## TaVSe5 (tantalum vanadium selenide) in Pm
SCAN results
net spin moment: 0.0 μB per atom

## cubic LaFeO3 in Pm-3m
PBE results
net spin moment: 0.6 μB per atom
lab value: LaFeO3 (orthorhombic perovskite, Pnma): saturation moment per atom 0.0088 μB (single crystal, in a saturating field, weak ferromagnetic moment of canted antiferromagnet, bulk)

## CrTlSiO4 in P213
PBE+U results
net spin moment: 0.4 μB per atom

## BaLuMn4O7 (barium lutetium manganese oxide) in Cc
PBE+U results
net spin moment: 0.1 μB per atom

## tavorite LiHFePO5, (001)-layered antiferromagnetic order
r2SCAN0 results
net spin moment: 0.0 μB per atom

## cobalt tellurite (CoTeO3) in Pnma
r2SCAN results
net spin moment: 0.6 μB per atom

## Cr4C3N in Pm-3m, same cell size and shape as Nb4C3N
LAK results
net spin moment: 1.1 μB per atom

## SrBaRhO4 (strontium barium rhodium oxide) in I4mm, +1.2% equibiaxial strain in (001)
PBEsol results
remark: doubtful
net spin moment: 0.1 μB per atom

## FePt2Ni in P4/mmm, +2% uniaxial strain along [001], other dimensions held
PBE results
net spin moment: 1.2 μB per atom

## Mn3AsC in Pm-3m
LDA (VWN) results
remark: not the ground state
net spin moment: 0.5 μB per atom

## dicobalt silicide (Co2Si) in Fm-3m
PBE results
net spin moment: 0.2 μB per atom

## MgNiTi2O6 (magnesium nickel titanium oxide) in R3, (0001) plane strained biaxially by +2%, remaining dimensions unchanged
HSE06 results
net spin moment: 0.2 μB per atom

## Fe2Co4CdSi (iron cobalt cadmium silicide) in R-3m, same cell size and shape as Fe2Co4ZnSi
PBE results
net spin moment: 1.3 μB per atom

## GdFe2Ge2 (gadolinium iron germanide) in I4/mmm
r2SCAN results
remark: doubtful
net spin moment: 2.3 μB per atom

## CaFeF4 (calcium iron fluoride) in I4/mcm
rSCAN results
net spin moment: 0.7 μB per atom

## Sr2ZrRuO6 (strontium zirconium ruthenium oxide) in I4/m, uniaxial strain ε = -1% along [001]
PBE results
net spin moment: 0.2 μB per atom

## Ti3Mn3InSb (titanium manganese indium antimonide) in Amm2, +2.4% equibiaxial strain in (001)
PBEsol results
remark: doubtful
net spin moment: 0.6 μB per atom

## TiGa2AlP4 (titanium gallium aluminum phosphide) in Pm
PBE results
net spin moment: 0.1 μB per atom

## NiPt in P-6m2, on the lattice of NiAg
r2SCAN results
net spin moment: 0.6 μB per atom
lab value: unstrained NiPt (disordered, Fm-3m): saturation moment per atom 0.25 μB (disordered, vibrating sample magnetometer)

## iron platinum (FePt) in Pm-3m
rSCAN results
remark: not the ground state
net spin moment: 1.8 μB per atom
lab value: FePt (P4/mmm): saturation moment per atom 1.7 μB (magnetization)

## Co2SO4F2 in C2/c
r2SCAN results
net spin moment: 0.0 μB per atom

## ReV3S6Se2 in P3m1, same cell size and shape as Mo3ReS6Se2
vdW-DF results
net spin moment: 0.2 μB per atom

## L12 FePd3
PBE results
net spin moment: 1.1 μB per atom
lab value: saturation moment per atom 1 μB (Cu3Au type, approximate value)

## W-Co-Al compound W2CoAl5 in P4/mmm, uniaxial strain ε = +0.5% along [100]
PW91 results
net spin moment: 0.2 μB per atom

## Sr-Be-Ti-Pb compound SrBeTiPb2 in P4/nmm, +0.75% equibiaxial strain in (001)
MS2 results
remark: doubtful
net spin moment: 0.4 μB per atom

## Ag5CrF8 (silver chromium fluoride) in R-3m
PBE+U results
net spin moment: 0.2 μB per atom

## MnCdSSe in P3m1, ferromagnetic
PBE results
net spin moment: 1.2 μB per atom

## dimanganese phosphide (Mn2P) in P-62m, ferromagnetic
PBE results
net spin moment: 1.2 μB per atom

## ReLi2Cl6 (rhenium lithium chloride) in R-3
rVV10 results
remark: not the ground state
net spin moment: 0.3 μB per atom

## La2ScRuO6 (lanthanum scandium ruthenium oxide) in P4/mmm, pressure: 6 GPa
PBEsol results
net spin moment: 0.1 μB per atom

## Ni in Fm-3m
RPBE results
net spin moment: 0.7 μB per atom
lab value: saturation moment per atom 0.61 μB (fcc, 0 K)

## MnTe in P63/mmc
PBEsol results
remark: not the ground state
net spin moment: 1.9 μB per atom